When Cs2MgI2Cl2 (I4/mmm) (-0.75% uniaxial strain along [100]) is calculated with DFT (r2SCAN), the volume is 37.3 Å³/atom.

We ran PET-OMat-S (machine-learned potential) on CuNbGe (I4/mmm) and found that its lowest optical phonon at the zone centre (negative if imaginary) is 109.0 cm⁻¹.

When CdHg2Zn2Se5 (I-4m2) is calculated with hybrid DFT (HSE06), the computed smallest direct gap is 0.927 eV.

When BaKO6V2 (Fm-3m) (same cell size and shape as KBaTa2O6) is calculated with DFT-PBEsol, the density of states within about 0.2 eV of the Fermi level is 0.271 states/eV per atom and the largest spin moment on one atom is 0.000 μB.

When InAl3AsSb3 (R3m) is calculated with DFT-PBEsol, the mean electron mass is 0.05 m_e.

We ran SG4 on rhombohedral LaAlO3 (R-3c) (-4.5% biaxial strain in the (0001) plane, other dimensions held) and found that its computed band gap is 3.36 eV. In experiments on unstrained LaAlO3 (R-3c), the band gap is 5.6 eV (single crystal, optical measurement).

We ran DFT-PBEsol on B2PSb (R3m) ([11-20] axis strained uniaxially by +2%) and found that its volume is 14.8 Å³/atom.

When BaFe2C2 (I4/mmm) is calculated with DFT-PBEsol, the volume is 13.5 Å³/atom.